Computed values

r2SCAN meta-GGA run on Nb-Rh compound NbRh₂ (space group Fd3̄m) finished: mass per unit volume = 10.71 g/cm³, average nearest-neighbour interatomic distance = 2.685 Å, unit cell dimension a = 7.182 Å, mean distance between the rhodium site and the 6 closest atoms = 2.539 Å
r2SCAN meta-GGA run on AuCu5In2 (space group I4/mmm) finished: mass per unit volume = 10.54 g/cm³, average nearest-neighbour interatomic distance = 2.714 Å, unit cell dimension a = 5.652 Å, lattice parameter c = 7.344 Å, mean distance between the indium site and the 12 closest atoms = 2.751 Å
r2SCAN meta-GGA run on gold copper sulfide AuCuS (space group Cmcm) finished: mass per unit volume = 8.727 g/cm³, average nearest-neighbour interatomic distance = 2.309 Å, unit cell dimension a = 3.929 Å, lattice constant b = 7.004 Å, lattice parameter c = 8.092 Å, mean distance between the gold site and the 2 closest atoms = 2.351 Å
r2SCAN meta-GGA run on ordered Sn₀.₂₅Ge₀.₇₅ (space group Imm2) finished: mass per unit volume = 5.421 g/cm³, average nearest-neighbour interatomic distance = 2.513 Å, unit cell dimension a = 4.163 Å, lattice constant b = 13.73 Å, lattice parameter c = 7.214 Å, mean nearest-neighbour (NN) distance of germanium for a coordination number of 4 = 2.534 Å
r2SCAN meta-GGA run on CsRbLiAlH₆ (space group P3m1) finished: mass per unit volume = 2.768 g/cm³, average nearest-neighbour interatomic distance = 2.038 Å, unit cell dimension a = 6.039 Å, lattice parameter c = 4.907 Å, mean nearest-neighbour (NN) distance of rubidium for a coordination number of 18 = 3.320 Å, mean nearest-neighbour (NN) distance of cesium for a coordination number of 18 = 3.322 Å
DFT (PBEsol) run on lithium bismuth oxide LiBiO₂ (space group C2/c) finished: mass per unit volume = 6.864 g/cm³, average nearest-neighbour interatomic distance = 1.965 Å, unit cell dimension a = 7.849 Å, lattice constant b = 7.454 Å, lattice parameter c = 5.350 Å, mean distance between the lithium site and the 6 closest atoms = 2.287 Å
r2SCAN meta-GGA run on Mg-Sc-In-Zn compound MgScInZn (space group Pmmm) finished: mass per unit volume = 5.187 g/cm³, average nearest-neighbour interatomic distance = 2.993 Å, unit cell dimension a = 4.003 Å, lattice constant b = 4.451 Å, lattice parameter c = 4.482 Å, mean distance between the zinc site and the 12 closest atoms = 3.052 Å
r2SCAN meta-GGA run on Ba2SrNa (space group F-43m) finished: mass per unit volume = 2.846 g/cm³, average nearest-neighbour interatomic distance = 4.179 Å, unit cell dimension a = 9.652 Å, mean distance between the sodium site and the 8 closest atoms = 4.179 Å
r2SCAN+D3(BJ) run on indium aluminum telluride InAl₂Te₃ (space group C2/m) finished: mass per unit volume = 4.623 g/cm³, average nearest-neighbour interatomic distance = 2.631 Å, unit cell dimension a = 18.44 Å, lattice constant b = 4.142 Å, lattice parameter c = 10.81 Å, conventional-cell β = 106.2 °
HSE06 hybrid DFT run on MgZnSiO₄ (space group Cmc2₁) finished: mass per unit volume = 4.892 g/cm³, average nearest-neighbour interatomic distance = 1.852 Å, unit cell dimension a = 2.760 Å, lattice constant b = 9.437 Å, lattice parameter c = 9.476 Å, mean nearest-neighbour (NN) distance of magnesium for a coordination number of 4 = 2.043 Å
HSE06 hybrid DFT run on cubic cadmium selenide (space group F4̄3m), +1.5% [110] uniaxial strain finished: mass per unit volume = 5.458 g/cm³, average nearest-neighbour interatomic distance = 2.662 Å, shortest Cd nearest-neighbour distance = 2.662 Å, first-shell Cd bond distance (max.) = 2.667 Å, mean strain normal to the load axis = -0.522 % [measured: unstrained CdSe (zinc blende, F-43m): density = 5.66 g/cm³]
DFT (PBEsol) run on gold manganese antimonide AuMnSb (space group P4/nmm) (remark: not the ground state) finished: mass per unit volume = 10.21 g/cm³, average nearest-neighbour interatomic distance = 2.662 Å, unit cell dimension a = 4.722 Å, lattice parameter c = 5.452 Å, mean distance between the gold site and the 10 closest atoms = 3.015 Å
r2SCAN+D3(BJ) run on zirconium tin selenide ZrSn₂Se₆ (space group P3̄m1) finished: mass per unit volume = 5.688 g/cm³, average nearest-neighbour interatomic distance = 2.703 Å, unit cell dimension a = 3.811 Å, lattice parameter c = 18.62 Å, mean distance between the tin site and the 6 closest atoms = 2.708 Å
r2SCAN meta-GGA run on K₂H₆GeO₆ (space group R3̄) finished: mass per unit volume = 2.887 g/cm³, average nearest-neighbour interatomic distance = 1.256 Å, unit cell dimension a = 6.390 Å, lattice parameter c = 12.34 Å, mean distance between the germanium site and the 6 closest atoms = 1.909 Å
r2SCAN meta-GGA run on matlockite-type SrFI finished: mass per unit volume = 4.660 g/cm³, average nearest-neighbour interatomic distance = 2.813 Å, unit cell dimension a = 4.252 Å, mean distance between the fluorine site and the 12 closest atoms = 3.054 Å [measured: a = 4.253 Å]
r2SCAN meta-GGA run on Sc-Ag-Ga compound Sc₃AgGa₂ (space group P4/mmm) finished: mass per unit volume = 5.536 g/cm³, average nearest-neighbour interatomic distance = 2.901 Å, unit cell dimension a = 3.359 Å, lattice parameter c = 10.16 Å, mean distance between the silver site and the 8 closest atoms = 2.953 Å
r2SCAN meta-GGA run on Sc2InGaN4 (space group P4mm) finished: mass per unit volume = 6.037 g/cm³, average nearest-neighbour interatomic distance = 2.166 Å, unit cell dimension a = 3.197 Å, lattice parameter c = 8.896 Å, mean distance between the gallium site and the 6 closest atoms = 2.220 Å
DFT (PBEsol) run on Ba₃Pd₃Zn₃CdSi₂ (space group Cm) finished: mass per unit volume = 6.370 g/cm³, average nearest-neighbour interatomic distance = 2.668 Å, unit cell dimension a = 7.642 Å, lattice constant b = 13.25 Å, lattice parameter c = 6.189 Å, conventional-cell β = 114.3 °
DFT (PBEsol) run on Si4S7O (space group P1) finished: mass per unit volume = 2.340 g/cm³, average nearest-neighbour interatomic distance = 2.002 Å, unit cell dimension a = 5.647 Å, lattice constant b = 5.663 Å, lattice parameter c = 7.842 Å
r2SCAN meta-GGA run on InAl₂SbAs₂ (space group Cm) finished: mass per unit volume = 4.571 g/cm³, average nearest-neighbour interatomic distance = 2.520 Å, unit cell dimension a = 13.96 Å, lattice constant b = 4.228 Å, lattice parameter c = 5.986 Å, conventional-cell β = 115.1 °
r2SCAN meta-GGA run on ordered Mg₀.₅Cd₀.₅Se (space group P4/mmm) finished: mass per unit volume = 5.582 g/cm³, average nearest-neighbour interatomic distance = 2.797 Å, unit cell dimension a = 3.956 Å, lattice parameter c = 5.602 Å, mean distance between the magnesium site and the 6 closest atoms = 2.798 Å
r2SCAN meta-GGA run on Nb-In compound Nb₃In (space group P6₃/mmc) finished: mass per unit volume = 8.626 g/cm³, average nearest-neighbour interatomic distance = 2.897 Å, unit cell dimension a = 6.011 Å, lattice parameter c = 4.842 Å, mean distance between the niobium site and the 12 closest atoms = 2.984 Å
r2SCAN meta-GGA run on MgCdHgS3 (space group Cm) finished: mass per unit volume = 4.869 g/cm³, average nearest-neighbour interatomic distance = 2.482 Å, unit cell dimension a = 13.64 Å, lattice constant b = 4.130 Å, lattice parameter c = 5.801 Å, conventional-cell β = 115.2 °
DFT (PBEsol) run on CoNiTe₂O₂ (space group P4mm) finished: mass per unit volume = 6.473 g/cm³, average nearest-neighbour interatomic distance = 2.090 Å, mean nearest-neighbour (NN) distance of nickel for a coordination number of 4 = 1.906 Å, mean nearest-neighbour (NN) distance of cobalt for a coordination number of 4 = 1.901 Å